We ran HSE06 on Sc$_{2}$Ge$_{2}$Te$_{5}$ (P$\bar{3}$m1, No. 164) (biaxially strained by +1.6% in the (10$\bar{1}$0) plane) and found that its theoretical bandgap is 1.00 eV. When Nb$_{2}$SiAs (P6$_{3}$/mmc, No. 194) is calculated with r2SCAN, the theoretical bandgap is 0.00 eV. We ran GW (G₀W₀@PBE) on wurtzite zinc oxide (P6$_{3}$mc, No. 186) (sheared by +5.4% between the [0001] and [11$\bar{2}$0] axes) and found that its theoretical bandgap is 1.58 eV. Experiment gives unstrained ZnO (wurtzite, P63mc) a band gap of 3.2 eV. When Zn$_{5}$C$_{2}$Te (P$\bar{6}$2m, No. 189) (biaxially strained by -3% in the (0001) plane) is calculated with BLYP+D3, the theoretical bandgap is 0.27 eV. We ran HSE06@PBE on Ga$_{2}$AlN$_{3}$ (R3, No. 146) (biaxially strained by +1.2% in the (0001) plane) and found that its theoretical bandgap is 3.52 eV. As measured, Ga2AlN3 (alloy, P63mc) has a band gap of 4.09 eV (film, photoluminescence peak). We ran PBE+SOC on an ultrathin sheet of thallium iodide (in-plane ε$_{xx}$ = ε$_{yy}$ = +4.5%) and found that its theoretical bandgap is 2.65 eV. When Cd$_{3}$S$_{2}$Se (P$\bar{3}$m1, No. 164) is calculated with SCAN, the theoretical bandgap is 0.17 eV. When TiO2 (Pnma) (-1% biaxial strain in the (010) plane) is calculated with PBEsol+U, the theoretical bandgap is 3.32 eV. Experiment gives unstrained TiO2 (anatase, I41/amd) a band gap of 3.2 eV. When ordered Hf$_{0.75}$Zr$_{0.25}$N (Imm2, No. 44) (under uniaxial strain of +2% in the [010] direction) is calculated with r2SCAN, the theoretical bandgap is 0.00 eV. When ordered Ta$_{1.5}$Nb$_{0.5}$O$_{5}$ (Pmm2, No. 25) is calculated with PBEsol, the theoretical bandgap is 1.62 eV. We ran r2SCAN+rVV10 on IrPt$_{2}$Ni$_{5}$Si$_{8}$ (Pm, No. 6) (biaxially strained by -1.2% in the (001) plane) and found that its theoretical bandgap is 0.00 eV. We ran TASK on ordered Mg$_{0.5}$Zn$_{0.5}$O (P3m1, No. 156) and found that its theoretical bandgap is 3.35 eV. When Mg0.5Zn0.5O (alloy) is measured, the band gap is 4.5 eV (film, metastable solid solution).